Calculated properties

formula	symmetry	case	theory	remark	top zone-centre optical mode [1/cm]	experiment
Mn₂InB₂	No. 65	-	DFT-PBEsol	without LO-TO splitting	931	-
ordered Ga₀.₅Al₀.₅N	No. 156	-	DFT-PBEsol	without LO-TO splitting	767	-
WO₂	No. 225	at p = 6 GPa	DFT-PBEsol	without LO-TO splitting	569	-
grattarolaite (Fe3PO7)	R3m	-0.75% biaxial strain in the (0001) plane	DFT-PBEsol	not the ground state; without LO-TO splitting	1023	-
Ta₂NbN₃	No. 38	-	SevenNet-0 (machine-learned potential)	without LO-TO splitting	571	-
Cs₅RbCl₆	No. 10	-	DFT-PBE	without LO-TO splitting	141	-
Ca₂Sc₂O₅	No. 46	-	DFT-PBE	without LO-TO splitting	708	-
InGa₂SbAs₂	No. 156	-	DFT (LDA)	without LO-TO splitting	260	-
ordered Si₀.₅Ge₀.₅	No. 51	-	GFN1-xTB (tight binding)	without LO-TO splitting	434	Si0.5Ge0.5 (diamond-type random alloy, Fd-3m): highest zone-centre phonon 490 cm⁻¹ (film, 300 K, Raman scattering)
LiCuHgI₄	No. 16	-	DFT-PBEsol	without LO-TO splitting	354	-
InGaAlP₃	No. 156	-	PET-OMat-S (machine-learned potential)	without LO-TO splitting	423	-
Tl₂CdGeTe₄	No. 121	uniaxial strain ∥ [001]: +1%	DFT-PBEsol	without LO-TO splitting	213	-